Simulation summary

Compound, Space group, System, Theory, Remark, Result, measured
Hf2MnPt9 intermetallic, P4/mmm, -, DFT (r2SCAN), -, elastic constant C13 193.5 GPa; elastic constant C33 334.4 GPa; elastic constant C44 128.3 GPa; largest spin moment on one atom 4.288 μB; Poisson's ratio (Hill average) 0.317; longitudinal speed of sound in a polycrystal 4.426 km/s, -
lanthanum lutetium vanadium oxide LaLuV2O8, I-4m2, under biaxial strain of -2.4% in the (100) plane, DFT (r2SCAN), -, lattice constant c 6.236 Å; density 5.567 g/cm³; mean distance to the nearest neighbour 1.802 Å; shortest distance from La to its first shell of neighbours 2.327 Å; longest distance from La to its first shell of neighbours 2.517 Å; strain normal to the (100) plane 1.372 %, -
L12 ScIr3, Pm-3m, -, DFT (r2SCAN), -, density of states within about 0.2 eV of the Fermi level 0.978 states/eV per atom; mean Fermi velocity 4.101 10⁵ m/s; shear modulus (Hill average) 121.3 GPa; Young's modulus (Hill average) 315.6 GPa; elastic constant C11 354.6 GPa; elastic constant C12 219.4 GPa, -
TaIr intermetallic, Pnma, -, r²SCAN+rVV10, -, density of states within about 0.2 eV of the Fermi level 0.412 states/eV per atom, -
ZrNb intermetallic, Pmm2, -, DFT (PBEsol), -, density 7.815 g/cm³; mean distance to the nearest neighbour 2.888 Å; lattice constant a 4.754 Å; lattice constant b 4.776 Å; lattice constant c 6.894 Å; mean distance from the Zr site to its 8 nearest neighbours 2.967 Å, -
Ta3NbO10, Cm, at 4 GPa, GLLB-SC, doubtful, hole mass (harmonic mean over directions) 2.188 m_e, -
strontium copper platinum oxide Sr3CuPtO6, C2/c, -, PET-OMat-S (machine-learned potential), -, volume 14 Å³/atom, volume = 13.75 Å³/atom (diffraction)
Ti4Ir2Si3Ge, Imma, -, PET-OMat-S (machine-learned potential), -, shear modulus (Hill average) 98.98 GPa; Young's modulus (Hill average) 248.8 GPa; highest zone-centre vibration of the computed cell 455.4 cm⁻¹; energy relative to the Amm2 order 3.930 meV/atom; Poisson's ratio (Hill average) 0.257; longitudinal speed of sound in a polycrystal 6.112 km/s, -